DFT results

Q: What does HSE06@PBE give for rock salt silver chloride (uniaxially strained by -0.75% along [110])?
A: The calculated Eg (direct) is 4.687 eV.
As measured, unstrained AgCl (Fm-3m) has a smallest direct gap of 5.1 eV (roughly, at an unstated temperature, from the absorption edge).

Q: What does HSE06@PBE give for WSe3 [P4/ncc]?
A: The calculated Eg (direct) is 0.816 eV.

Q: What does MACE-MPA-0 (machine-learned potential) give for Cr3 Ge1 N1 [R-3m, No. 166]?
A: The ΔEf is -0.3 eV/atom.

Q: What does HSE06@PBE give for ReO3-type aluminum fluoride (under biaxial strain of +2% in the (001) plane, other dimensions fixed)?
A: The calculated bandgap is 9.7 eV.
Measurements on unstrained AlF3 (R-3c) find a band gap of 11.0 eV (approximate value).

Q: What does DFT-r2SCAN give for Mg1 Te4 Y2 [P-6m2, No. 187]?
A: The conduction-band effective mass is 0.97 mₑ.

Q: What does DFT-PBE give for Al1 N2 W1 [P3m1, No. 156] (biaxial ε∥ = +3%, (0001) plane)?
A: The out-of-plane strain ε⊥ for the (0001) orientation is -1.682 %.

Q: What does DFT-PBE give for Nb1 P1 V1 [Pnma, No. 62]?
A: The ΔEf is -0.9 eV/atom.

Task: estimate the DFT (LDA) result for Mg1 N4 Si2 Zn1 [P2₁, No. 4] (under uniaxial strain of -4.5% in the [001] direction, other dimensions fixed).
Answer: conduction-band effective mass 0.38 mₑ

Task: estimate the DFT-PBEsol result for C1 N3 Zr4 [Pm-3m, No. 221] (biaxial ε∥ = -3%, (001) plane).
Answer: N(E) within ~0.2 eV of EF 0.274 states/eV per atom and mean in-plane stress σ∥ (positive = tensile) -23.04 GPa

Q: What does PBE0@PBE give for As1 Ga2 In1 Sb2 [P3m1, No. 156] (under an applied pressure of 6 GPa)?
A: The calculated bandgap is 1.6 eV.

Task: estimate the PET-OMAD-S+D3(BJ) (machine-learned potential) result for C5 Hf2 Si3 [P3m1, No. 156] (biaxial ε∥ = +3%, (11-20) plane).
Answer: strain-induced change in total energy 27.02 meV/atom and mean in-plane stress σ∥ (positive = tensile) 11.36 GPa

Q: What does PET-MAD-S 1.6 (machine-learned potential) give for cesium oxide [R-3m, No. 166] ([0001]–[1-100] shear strain: +1.5%) (remark: doubtful: it relaxed to a cell whose proportions differ from the given one's by over 8%)?
A: The strain-induced change in total energy is 0.292 meV/atom and the shear stress σs is 0.034 GPa.